SrKCO<sub>3</sub>F (P-6m2, #187), -1% equibiaxial strain in (0001) by LDA -> energy relative to the unstrained cell 1.556 meV/atom, mean in-plane stress, positive in tension -1.733 GPa
BaTi2P2 (I4/mmm) by r2SCAN -> resistivity times mean free path, ρλ (along c) 18.04 10⁻¹⁶ Ω m²
Rh6Cu3SnSi2 (Immm) by PBEsol+DMFT -> largest lasting moment of a d shell in the paramagnet 0.045 μB, largest instantaneous moment of a d shell 1.153 μB, mass enhancement of the quasiparticles 1.118
AlW (P-6m2, #187) by PBEsol (remark: without LO-TO splitting) -> highest zone-center phonon frequency 376 cm-1
scheelite-type WBaO<sub>4</sub> by PBEsol -> volume 16.4 Å³/atom
SnPbTi<sub>2</sub>Zr<sub>2</sub> (I4mm, #107) by HSE06 -> formation energy -0.36 eV/atom
Sn3S4Te2 (P-3m1) by rVV10 -> lowest optical phonon at the zone centre (negative if imaginary) 19.39 cm⁻¹
AuPd<sub>2</sub>Zr (I4/mmm, #139), under 5 GPa pressure by PBEsol+DMFT -> largest lasting moment of a d shell in the paramagnet 0.007 μB, largest instantaneous moment of a d shell 0.729 μB, mass enhancement of the quasiparticles 1.006
Al<sub>2</sub>GaScN<sub>4</sub> (P-42m, #111) by r2SCAN -> formation energy -1.39 eV/atom
InAl<sub>3</sub>S<sub>4</sub>Se<sub>2</sub> (Cm, #8) by r2SCAN -> mean distance from In to its 4 nearest neighbours 2.520 Å, mean distance from Al to its 4 nearest neighbours 2.309 Å
Y2TeH4 (R-3m) by r²SCAN-L (remark: doubtful) -> mean electron effective mass 1.21 m_e
Al<sub>4</sub>GaN<sub>2</sub>P<sub>3</sub> (I-4m2, #119) by SG4 -> bulk modulus 116 GPa
In<sub>2</sub>Sc<sub>2</sub>YN<sub>5</sub> (Cm, #8), +1.5% equibiaxial strain in (001) by DD-PBE0 -> calculated band gap 2.02 eV
Mo<sub>2</sub>NbTa<sub>3</sub> (P4/mmm, #123) by r²SCAN+rVV10 (remark: doubtful: it includes the strain energy of another functional's geometry) -> formation energy -0.13 eV/atom
GaAl<sub>3</sub>O<sub>6</sub> (Pc, #7), [010] axis strained uniaxially by +1% by HISS -> calculated band gap 7.48 eV; vs experiment: GaAl3O6 (alloy, R-3c): band gap = 7.88 eV (film, XPS energy-loss onset)
HgZnZr<sub>2</sub>Sc<sub>8</sub> (I4/mmm, #139) by r2SCAN -> density of states within about 0.4 eV of the Fermi level 1.274 states/eV per atom, highest zone-centre vibration of the computed cell 221.6 cm⁻¹, energy of mixing from Sc4ZrZn and Sc4ZrHg in the P4/mmm structure 7.098 meV/atom
InPdAu<sub>2</sub>Cu (P3m1, #156) by PBEsol -> bulk modulus 128 GPa
InPO<sub>2</sub> (R-3m, #166) by HSE06 -> volume 13.7 Å³/atom
SnInPdBa (R3m, #160) by HSE06 -> density of states within about 0.2 eV of the Fermi level 0.442 states/eV per atom, mean Fermi velocity 6.072 10⁵ m/s
GaMn<sub>2</sub>Ta (P4/mmm, #123) by LDA -> net magnetic moment 0.56 μB/atom
Cd<sub>2</sub>ZnSe<sub>3</sub> (P3m1, #156), -3% strain along [0001], no Poisson relaxation by PET-OMAD-S (machine-learned potential) (remark: without LO-TO splitting) -> highest zone-center phonon frequency 238 cm-1
PtRh2Cd (Cmmm) by HSE03 -> calculated band gap 0.00 eV
Li<sub>2</sub>Ni<sub>3</sub>Ba (P6/mmm, #191) by LDA (VWN) -> density of states within about 0.2 eV of the Fermi level 0.462 states/eV per atom
SnThLi<sub>2</sub>Se<sub>4</sub> (P2/m, #10), -2% equibiaxial strain in (001) by DD-r²SCANH -> calculated smallest direct gap 1.628 eV